tetragonal Pb2ScNbO6 (space group P4/mmm, no. 123)
functional: PBEsol+U
calculated bandgap energy: 1.4 eV
measured: Pb2ScNbO6 (alloy, Pm-3m): band gap = 3.2 eV (optical absorption edge)

HfZr4 (space group Immm), +2% biaxial strain in the (010) plane, other dimensions held
functional: HSE06 hybrid DFT
calculated bandgap energy: 0.0 eV

cubic ScPtPdIn (space group F-43m, no. 216), -1.2% isotropic strain within the (111) plane
functional: HSE06 hybrid DFT
calculated bandgap energy: 0.0 eV

hexagonal CsLiSe (space group P-6m2, no. 187)
functional: r2SCAN+D3(BJ)
calculated bandgap energy: 2.5 eV

tetragonal Mg8Cu2AlZn (space group P422, no. 89), +1% uniaxial deformation along [001]
functional: DFT (PBEsol)
calculated bandgap energy: 0.0 eV

trigonal CaHg2Sb2 (space group P-3m1, no. 164)
functional: LDA (VWN)
calculated bandgap energy: 0.0 eV

monoclinic PtCl3I (space group C2/m, no. 12)
functional: LC-ωPBE+SOC
calculated bandgap energy: 5.9 eV

monoclinic WAlO4 (space group C2/m, no. 12), shear strain of +3% between the [100] and [010] directions
functional: r2SCAN meta-GGA
calculated bandgap energy: 1.4 eV

orthorhombic Ca2PdAuP2 (space group Amm2, no. 38)
functional: HSEsol
calculated bandgap energy: 0.0 eV

InGaAl2P2Sb2 (space group P2), -1.2% biaxial strain in the (001) plane
functional: HSE06 hybrid DFT
calculated bandgap energy: 1.0 eV

monoclinic RbFeSe2 (space group C2/c, no. 15), +1.6% equibiaxial strain in (010), other strain components zero
functional: DFT (PBEsol)
calculated bandgap energy: 0.3 eV

rhombohedral GaAl2BP4 (space group R3m, no. 160)
functional: DFT (PBEsol)
calculated bandgap energy: 0.9 eV

ZrNb3C4 (space group I4/mmm)
functional: DFT-LDA
calculated bandgap energy: 0.0 eV

rhombohedral Cu2Ni3Sn2 (space group R-3m, no. 166), constrained to the Au2Ni3Sn2 lattice
functional: HSE06 hybrid DFT
calculated bandgap energy: 0.0 eV

rhombohedral Hg2Zn3S4Se (space group R3m, no. 160), constrained to the Cd2Zn3S4Se lattice
functional: r2SCAN0
calculated bandgap energy: 2.2 eV

tetragonal SnGeN2 (space group I-42d, no. 122), constrained to the ZnGeN2 lattice
functional: BEEF-vdW
calculated bandgap energy: 0.0 eV

triclinic MgCdS2 (space group P1, no. 1)
functional: HSE06 hybrid DFT
calculated bandgap energy: 3.0 eV

CrB-type NiB, -3% uniaxial deformation along [010]
functional: HSE06 hybrid DFT
calculated bandgap energy: 0.0 eV
measured: unstrained NiB (Cmcm): band gap = 0 eV (metallic, no gap)

cubic TaNi4Ga (space group F-43m, no. 216)
functional: HSE06 hybrid DFT
calculated bandgap energy: 0.0 eV

monoclinic Tl4AgBr3I2 (space group C2/m, no. 12)
functional: DD-RSH-CAM+SOC
calculated bandgap energy: 3.2 eV

rhombohedral PbZn4SeTe4 (space group R3m, no. 160)
functional: HSE06 hybrid DFT
calculated bandgap energy: 1.0 eV

orthorhombic ZnSiAsP (space group I212121, no. 24)
functional: HSE06 hybrid DFT
calculated bandgap energy: 1.8 eV

trigonal V2PdAsS4 (space group P-3m1, no. 164)
functional: DFT (PBEsol)
calculated bandgap energy: 0.0 eV

SiP (space group P63mc)
functional: DFT-LDA
calculated bandgap energy: 0.0 eV
measured: SiP (Cmc21): band gap = 1.71 eV

CaZn2Al2 (space group P4/nmm)
functional: r2SCAN meta-GGA
calculated bandgap energy: 0.0 eV

MgScIrSn (space group F-43m)
functional: revPBE0
calculated bandgap energy: 1.7 eV

SnTaNbO6 (space group Cm)
functional: HSE06 hybrid DFT
calculated bandgap energy: 3.1 eV

scheelite SrWO4 (space group I41/a, no. 88)
functional: DFT (PBEsol)
calculated bandgap energy: 4.4 eV

GaAlB3N5 (space group R3m)
functional: HSE06 hybrid DFT
calculated bandgap energy: 3.7 eV

white tin (Sn), -1.2% isotropic strain within the (100) plane
functional: r2SCAN+D3(BJ)-ATM
calculated bandgap energy: 0.0 eV
measured: unstrained Sn (I41/amd): band gap = 0 eV (a metal, no gap)

monoclinic Mg4Pt3AuGa2 (space group C2, no. 5)
functional: HSE06 hybrid DFT
calculated bandgap energy: 0.0 eV

monoclinic LaAuSO2 (space group P21, no. 4)
functional: HSE06 hybrid DFT
calculated bandgap energy: 2.3 eV